ordered ZnS0.5Se0.5 (space group P6_3mc)
functional: PW91
theoretical smallest direct gap: 1.340 eV

PbGe9 (space group Cm)
functional: PET-OMAD-S (machine-learned potential)
volume: 24.4 Å³/atom

Sr6SnPbO2 (space group Fm-3m), fixed Ca6SnPbO2 cell
functional: DFT-LDA
theoretical band gap: 0.00 eV

corundum-type Ga2O3, uniaxially strained by -2.4% along [11-20]
functional: vdW-DF-cx
mean electron mass: 0.23 m_e
lab value: Ga2O3 (alpha (corundum, rhombohedral), R-3c): electron mass 0.316 m_e (film, along c, infrared ellipsometry)